Q: What does r2SCAN+U give for chromium potassium sulfate [#147]?
A: The elastic shear modulus is 28.1 GPa, the modulus of elasticity in tension is 64.5 GPa, the Poisson's ratio ν is 0.15, the theoretical density is 2.97 g/cm³, the incompressibility K is 26.9 GPa and the universal anisotropy index A^U is 1.6.

Task: estimate the r2SCAN meta-GGA result for NaCl-type neodymium nitride.
Answer: elastic shear modulus 103 GPa, modulus of elasticity in tension 250 GPa, Poisson's ratio ν 0.22, theoretical density 7.67 g/cm³, incompressibility K 147 GPa and universal anisotropy index A^U 0.01
In the lab, it shows a density of 7.7 g/cm³ (X-ray density) and a bulk modulus of 146 GPa (high-pressure powder X-ray diffraction).

Q: What does r2SCAN meta-GGA give for Ni4P3S5 [#146]?
A: The elastic shear modulus is 68.1 GPa, the modulus of elasticity in tension is 169 GPa, the Poisson's ratio ν is 0.24, the theoretical density is 4.67 g/cm³, the incompressibility K is 108 GPa and the universal anisotropy index A^U is 0.01.

Task: estimate the r2SCAN+rVV10 result for La4TeS3 [P63/mmc].
Answer: elastic shear modulus 39.8 GPa, modulus of elasticity in tension 102 GPa, Poisson's ratio ν 0.28, theoretical density 5.93 g/cm³, incompressibility K 78.6 GPa and universal anisotropy index A^U 0.79

Task: estimate the r2SCAN+U result for Ca3Fe7Si6O24 [#1].
Answer: elastic shear modulus 76.8 GPa, modulus of elasticity in tension 198 GPa, Poisson's ratio ν 0.29, theoretical density 4.17 g/cm³, incompressibility K 155 GPa and universal anisotropy index A^U 0.04

Task: estimate the r2SCAN meta-GGA result for kappa-phase Hf9W4Co.
Answer: elastic shear modulus 60.6 GPa, modulus of elasticity in tension 161 GPa, Poisson's ratio ν 0.33, theoretical density 14.5 g/cm³, incompressibility K 153 GPa and universal anisotropy index A^U 0.02

Task: estimate the r2SCAN meta-GGA result for filled skutterudite LaFe4P12.
Answer: elastic shear modulus 130 GPa, modulus of elasticity in tension 309 GPa, Poisson's ratio ν 0.19, theoretical density 5.13 g/cm³, incompressibility K 164 GPa and universal anisotropy index A^U 0.01
In experiments on it, the density is 5.08 g/cm³ (X-ray density, X-ray diffraction) and the bulk modulus is 150 GPa (powder, high-pressure synchrotron XRD).

Q: What does r2SCAN+rVV10 give for YFe [#166]?
A: The elastic shear modulus is 22.1 GPa, the modulus of elasticity in tension is 55.0 GPa, the Poisson's ratio ν is 0.24, the theoretical density is 5.22 g/cm³, the incompressibility K is 35.5 GPa and the universal anisotropy index A^U is 0.61.

Task: estimate the r2SCAN+rVV10 result for RbHoS2 [R-3m].
Answer: elastic shear modulus 31.4 GPa, modulus of elasticity in tension 78.0 GPa, Poisson's ratio ν 0.24, theoretical density 4.92 g/cm³, incompressibility K 50.2 GPa and universal anisotropy index A^U 0.60

Q: What does r2SCAN meta-GGA give for NiCuSb [#216]?
A: The elastic shear modulus is 31.8 GPa, the modulus of elasticity in tension is 88.1 GPa, the Poisson's ratio ν is 0.38, the theoretical density is 8.40 g/cm³, the incompressibility K is 126 GPa and the universal anisotropy index A^U is 0.23.

Q: What does r2SCAN meta-GGA give for Ba3Pd7Ag2 [#166]?
A: The elastic shear modulus is 30.2 GPa, the modulus of elasticity in tension is 81.1 GPa, the Poisson's ratio ν is 0.34, the theoretical density is 9.07 g/cm³, the incompressibility K is 86.3 GPa and the universal anisotropy index A^U is 0.49.

Task: estimate the r2SCAN meta-GGA result for vanadium diantimonide [#12].
Answer: elastic shear modulus 63.0 GPa, modulus of elasticity in tension 150 GPa, Poisson's ratio ν 0.19, theoretical density 7.76 g/cm³, incompressibility K 79.5 GPa and universal anisotropy index A^U 0.71

Task: estimate the r2SCAN+rVV10 result for ordered MgTe0.8S0.2 [#119].
Answer: elastic shear modulus 14.0 GPa, modulus of elasticity in tension 37.7 GPa, Poisson's ratio ν 0.35, theoretical density 3.57 g/cm³, incompressibility K 41.6 GPa and universal anisotropy index A^U 1.1

Q: What does r2SCAN meta-GGA give for LaCu2InSi [#129]?
A: The elastic shear modulus is 56.4 GPa, the modulus of elasticity in tension is 141 GPa, the Poisson's ratio ν is 0.25, the theoretical density is 7.12 g/cm³, the incompressibility K is 95.4 GPa and the universal anisotropy index A^U is 0.18.

Q: What does r2SCAN meta-GGA give for Sr4Ag3Ga [#25]?
A: The elastic shear modulus is 13.5 GPa, the modulus of elasticity in tension is 35.3 GPa, the Poisson's ratio ν is 0.30, the theoretical density is 4.90 g/cm³, the incompressibility K is 29.4 GPa and the universal anisotropy index A^U is 0.80.

Q: What does r2SCAN+rVV10 give for SrAgBiTe3 [#11]?
A: The elastic shear modulus is 18.1 GPa, the modulus of elasticity in tension is 46.8 GPa, the Poisson's ratio ν is 0.29, the theoretical density is 6.74 g/cm³, the incompressibility K is 35.8 GPa and the universal anisotropy index A^U is 1.0.

Task: estimate the r2SCAN meta-GGA result for BaSnNb2O8 [#12].
Answer: elastic shear modulus 24.9 GPa, modulus of elasticity in tension 62.5 GPa, Poisson's ratio ν 0.25, theoretical density 4.56 g/cm³, incompressibility K 30.0 GPa and universal anisotropy index A^U 2.5

Q: What does r2SCAN meta-GGA give for LiCa4B3N6 [#229]?
A: The elastic shear modulus is 52.6 GPa, the modulus of elasticity in tension is 132 GPa, the Poisson's ratio ν is 0.26, the theoretical density is 2.65 g/cm³, the incompressibility K is 91.6 GPa and the universal anisotropy index A^U is 0.11.
As measured, LiCa4B3N6 (Im-3m) has a density of 2.615 g/cm³ (cubic, X-ray density).

Task: estimate the r2SCAN+U result for RbNa2Mn3(P2O7)2Cl [#15].
Answer: elastic shear modulus 35.2 GPa, modulus of elasticity in tension 88.8 GPa, Poisson's ratio ν 0.26, theoretical density 3.37 g/cm³, incompressibility K 59.0 GPa and universal anisotropy index A^U 0.44

Q: What does r2SCAN meta-GGA give for Sc6PtAs2S3 [#12]?
A: The elastic shear modulus is 53.7 GPa, the modulus of elasticity in tension is 136 GPa, the Poisson's ratio ν is 0.26, the theoretical density is 5.14 g/cm³, the incompressibility K is 95.4 GPa and the universal anisotropy index A^U is 0.62.

Q: What does r2SCAN+rVV10 give for SrCaAuAs [F-43m]?
A: The elastic shear modulus is 29.2 GPa, the modulus of elasticity in tension is 74.0 GPa, the Poisson's ratio ν is 0.27, the theoretical density is 6.60 g/cm³, the incompressibility K is 53.2 GPa and the universal anisotropy index A^U is 0.92.

Task: estimate the r2SCAN meta-GGA result for W2Mn3Co [#166].
Answer: elastic shear modulus 142 GPa, modulus of elasticity in tension 346 GPa, Poisson's ratio ν 0.22, theoretical density 12.8 g/cm³, incompressibility K 201 GPa and universal anisotropy index A^U 0.08

Q: What does r2SCAN meta-GGA give for TiWCo4 [#216]?
A: The elastic shear modulus is 97.9 GPa, the modulus of elasticity in tension is 256 GPa, the Poisson's ratio ν is 0.31, the theoretical density is 10.5 g/cm³, the incompressibility K is 224 GPa and the universal anisotropy index A^U is 0.71.

Task: estimate the r2SCAN meta-GGA result for Y2Ni4Ge3Si [P-4m2].
Answer: elastic shear modulus 61.1 GPa, modulus of elasticity in tension 160 GPa, Poisson's ratio ν 0.31, theoretical density 7.08 g/cm³, incompressibility K 138 GPa and universal anisotropy index A^U 0.42

Q: What does r2SCAN+rVV10 give for Sr6As3N [#14]?
A: The elastic shear modulus is 20.7 GPa, the modulus of elasticity in tension is 53.5 GPa, the Poisson's ratio ν is 0.29, the theoretical density is 4.18 g/cm³, the incompressibility K is 42.3 GPa and the universal anisotropy index A^U is 0.47.

Task: estimate the r2SCAN meta-GGA result for Fe8Co2Si [#12].
Answer: elastic shear modulus 82.3 GPa, modulus of elasticity in tension 214 GPa, Poisson's ratio ν 0.30, theoretical density 7.80 g/cm³, incompressibility K 181 GPa and universal anisotropy index A^U 2.1

Task: estimate the r2SCAN+rVV10 result for Cs3NbCl8 [#186].
Answer: elastic shear modulus 5.6 GPa, modulus of elasticity in tension 14.8 GPa, Poisson's ratio ν 0.33, theoretical density 3.32 g/cm³, incompressibility K 14.2 GPa and universal anisotropy index A^U 0.29

Task: estimate the r2SCAN meta-GGA result for Sr2Rh4PdSb3 [#115].
Answer: elastic shear modulus 29.6 GPa, modulus of elasticity in tension 81.6 GPa, Poisson's ratio ν 0.38, theoretical density 8.29 g/cm³, incompressibility K 107 GPa and universal anisotropy index A^U 0.83

Task: estimate the r2SCAN meta-GGA result for Sr2AgZn [#11].
Answer: elastic shear modulus 11.4 GPa, modulus of elasticity in tension 30.0 GPa, Poisson's ratio ν 0.32, theoretical density 4.57 g/cm³, incompressibility K 27.3 GPa and universal anisotropy index A^U 0.50

Q: What does r2SCAN meta-GGA give for HfMnGe [#129]?
A: The elastic shear modulus is 81.3 GPa, the modulus of elasticity in tension is 183 GPa, the Poisson's ratio ν is 0.12, the theoretical density is 10.1 g/cm³, the incompressibility K is 81.1 GPa and the universal anisotropy index A^U is 0.29.

Q: What does r2SCAN+U give for quadruple perovskite EuCu3Mn4O12?
A: The elastic shear modulus is 102 GPa, the modulus of elasticity in tension is 264 GPa, the Poisson's ratio ν is 0.29, the theoretical density is 6.52 g/cm³, the incompressibility K is 214 GPa and the universal anisotropy index A^U is 0.00.

Q: What does r2SCAN meta-GGA give for Ca7Ag3N2 [#65]?
A: The elastic shear modulus is 22.2 GPa, the modulus of elasticity in tension is 57.4 GPa, the Poisson's ratio ν is 0.29, the theoretical density is 3.72 g/cm³, the incompressibility K is 45.9 GPa and the universal anisotropy index A^U is 0.52.